Simulation summary

Measurements on LaNbO4 (C2/c) find an optical gap of 4.35 eV (from a fit that allows for excitons, at an unstated temperature, by diffuse reflectance, on a powder). According to LDA, Ir substituting for Nb in fergusonite LaNbO4 (C2/c) (1 in 4) (remark: doubtful: the moment doesn't fit the electron count, so bands are partly filled on this k-mesh) has a theoretical width of the largest electronic gap close to EF of 1.295 eV and a theoretical highest occupied to lowest unoccupied eigenvalue gap of 0.000 eV.

According to HSE06, a Cl atom occupying a Te lattice site (Cl_Te) (site 2 of 7) in ordered WS0.25Te1.75 (Cm) (substituted fraction x = 1/14) has a theoretical width of the largest electronic gap close to EF of 0.304 eV and a theoretical highest occupied to lowest unoccupied eigenvalue gap of 0.000 eV.